Computed values

* (101) Nb4GaSb2 surface [I4/mcm], 8.9 Å thin film: HISS calculated band gap 0.0 eV
* Sc6MnGa5 [Immm]: DFT-HSE06 calculated band gap 0.0 eV
* (100) TaAu5 surface [C2/m], 6.0 Å thin film: r²SCAN+SOC calculated band gap 0.0 eV
* Ta5Ru [C2/m]: DFT-r2SCAN calculated band gap 0.0 eV
* (010) Sc6ZnSe5 surface [C2/m], 17.2 Å thin film: DFT-HSE06 calculated band gap 0.0 eV
* (100) Ru2NiCuAl4 surface [I4mm], 10.0 Å thin film: HSE12s calculated band gap 0.0 eV
* (010) Cd5S2Se2Te surface [Cm], 4.3 Å thin film: DFT-HSE06 calculated band gap 2.9 eV
* (110) SrGeF6 surface [Fm-3m], 8.9 Å thin film: DFT-PBEsol calculated band gap 4.6 eV
* Mg2CdHgSeTe3 [Pm]: DD-PBE0 calculated band gap 1.7 eV
* (001) CaCu2In surface [Pmma], 14.3 Å thin film: DFT-HSE06 calculated band gap 0.0 eV
* PtCo3Al4 [Im-3m]: DFT-HSE06 calculated band gap 0.0 eV
* CoPtCu4 [P-3m1], (10-10) surface, 13.5 Å film: BEEF-vdW calculated band gap 0.0 eV
* MoSSe [Pmma], freestanding sheet, 2-layer: rev-vdW-DF2 calculated band gap 1.1 eV; vs measured: MoSSe (P3m1): band gap 1.96 eV (film, 1 layer, 13 K, scanning tunnelling spectroscopy)
* (100) Sc4TiO4Se4 surface [C2/m], 19.7 Å thin film: HSE12s (remark: doubtful) calculated band gap 0.3 eV
* Sc3ZnC [Cmcm]: DFT-HSE06 calculated band gap 0.0 eV
* Ge2Si [P21]: DFT (LDA) calculated band gap 0.6 eV
* (100) CsRbSb2S4 surface [C2], 15.8 Å thin film: DFT-PBEsol calculated band gap 1.7 eV
* (100) NpPd2Ge2 surface [I4/mmm], 8.2 Å thin film: DFT-HSE06 calculated band gap 0.0 eV
* (11-20) Y2SSeH2 surface [P-3m1], 3.8 Å thin film: WC calculated band gap 1.3 eV
* ZrMn2B2 [I4/mmm], (100) surface, 6.7 Å film: PBEsol+DMFT calculated band gap 0.0 eV
* Y4Zr4Bi3Sb [Amm2]: DFT-PBEsol calculated band gap 0.0 eV
* (100) V8N surface [P42/mnm], 4.3 Å thin film: HISS calculated band gap 0.0 eV
* (001) PtBi2 surface [Pnnm], 10.4 Å thin film: DFT-HSE06 calculated band gap 0.0 eV; vs measured: bulk PtBi2 (β, Pa-3): band gap 0 eV (a metal, no gap)
* Ca2Cu2Ga [C2/c], (010) surface, 5.6 Å film: HSEsol calculated band gap 0.0 eV